Simulation summary

DFT (r2SCAN) run on Al₃Pd₄Hf in R3̄m, no. 166, (112̄0) slab, thickness t = 6.6 Å finished: electron work function = 4.5 eV
DFT-PBEsol run on PdAu2 in R-3m, (10-11) surface, 6.1 Å film finished: electron work function = 5.2 eV
DFT-PBEsol run on TiPt3 in I4/mmm, (100) surface, 3.9 Å film finished: electron work function = 5.1 eV; vs observed: TiPt3 (Pm-3m): work function = 5.02 eV (single crystal, (111) face, ultraviolet photoelectron spectroscopy)
DFT-PBEsol run on RbGeVCl₆ in P312, no. 149, (112̄0) slab, thickness t = 9.8 Å finished: electron work function = 5.1 eV